## tetragonal Ba2In7Sn (space group P-4m2, no. 115), -1.5% uniaxial strain along [110], other dimensions held
BLYP results
remark: doubtful
density of electronic states g(E) within roughly 0.2 eV on either side of the Fermi level: 0.284 states/eV per atom

## orthorhombic SrCa2MoN4 (space group Pmn21, no. 31)
vdW-DF-cx results
calculated minimum direct band gap: 2.699 eV

## Sn2In2Te5 (space group P-3m1)
rev-vdW-DF2 results
calculated band gap Eg: 0.00 eV

## Pd2Si (space group P-62m), -1.5% uniaxial strain along [11-20]
HSE results
density of electronic states g(E) within roughly 0.2 eV on either side of the Fermi level: 0.165 states/eV per atom
E_strain: 1.123 meV per atom
uniaxial stress σ (positive in tension): -1.702 GPa

## WMnFeAl (space group F-43m)
r²SCAN results
B0: 266 GPa

## tetragonal Hg3WN4 (space group I-42m, no. 121), +1% uniaxial strain along [001]
r²SCAN results
remark: doubtful: a label or description may not fit the structure that was computed
largest N–ligand distance in the first coordination shell: 1.882 Å

## SrMgSn2Se4 (space group Cmmm), -1.5% biaxial strain in the (100) plane
PET-OMAD-S (machine-learned potential) results
E_strain: 3.309 meV per atom
average in-plane stress (tensile positive): -1.425 GPa

## BaCuGe2 (space group R-3m)
TM results
remark: doubtful: it includes the strain energy of another functional's geometry
formation energy: -0.39 eV atom⁻¹

## orthorhombic PbH3Br (space group Cmc21, no. 36)
rVV10 results
B0: 14 GPa

## In5Al3P4Sb4 (space group R3m), -0.8% biaxial strain in the (0001) plane
r²SCAN results
E_strain: 1.406 meV per atom
average in-plane stress (tensile positive): -1.009 GPa

## rhombohedral Sc2NiGaO6 (space group R3, no. 146), on the lattice of Sc2NiAlO6
HSE12s results
max. atomic spin moment ms: 1.357 Bohr magnetons

## triclinic Be2Si2P3As (space group P1, no. 1), P1 order with 58% unlike pairs
GGA-PBEsol results
calculated band gap Eg: 0.36 eV

## orthorhombic gallium antimonate (space group Pnc2, no. 30)
AM05 results
average volume per atom: 10.9 Å³ per atom

## hexagonal ZrAu2Al (space group P63/mmc, no. 194), -2.4% biaxial strain in the (0001) plane
r²SCAN results
density of electronic states g(E) within roughly 0.2 eV on either side of the Fermi level: 0.525 states/eV per atom
E_strain: 15.60 meV per atom
average in-plane stress (tensile positive): -5.420 GPa

## orthorhombic MoPt3 (space group Pmmn, no. 59)
HSE results
calculated band gap Eg: 0.00 eV

## monoclinic SrPb5Te6 (space group C2/m, no. 12), -1.5% biaxial strain in the (001) plane
GGA-PBEsol results
remark: doubtful
hole effective mass mh* harmonically averaged over directions: 0.188 m_0

## cubic Ta3MoC4 (space group Pm-3m, no. 221)
PBEsol+DMFT results
long-time d-shell moment in the paramagnet (maximum over sites): 0.173 Bohr magnetons
maximum short-time (τ = 0) d-shell moment: 1.744 Bohr magnetons
quasiparticle mass renormalisation: 1.070

## hexagonal WTeO6 (space group P6/mmm, no. 191), -1.2% biaxial strain in the (11-20) plane
PET-OMat-S (machine-learned potential) results
average volume per atom: 15.0 Å³ per atom

## SO2 (space group Aea2), at 1 GPa
PBEsol+D3 results
average volume per atom: 13.9 Å³ per atom
experiment: SO2 (Aea2) at ambient pressure: volume 18.45 Å³/atom (143 K, diffraction)

## Hf5MoCo4 (space group P4/mmm), +1.5% shear strain between [100] and [001]
CHGNet 0.3.0 (machine-learned potential) results
E_strain: 0.153 meV per atom
tangential stress: 0.189 GPa

## orthorhombic TaCo6Ti5 (space group Cmmm, no. 65)
DFT-LDA results
density of electronic states g(E) within roughly 0.4 eV on either side of the Fermi level: 1.339 states/eV per atom
max. atomic spin moment ms: 0.001 Bohr magnetons

## rhombohedral Li2KAsI6 (space group R-3, no. 148)
MACE-MPA-0 (machine-learned potential) results
average volume per atom: 39.7 Å³ per atom

## CaMnSb2 (space group P4/nmm)
AM05 results
max. atomic spin moment ms: 3.924 Bohr magnetons

## orthorhombic ZnHF (space group Pmn21, no. 31)
CHGNet 0.3.0 (machine-learned potential) results
average volume per atom: 10.5 Å³ per atom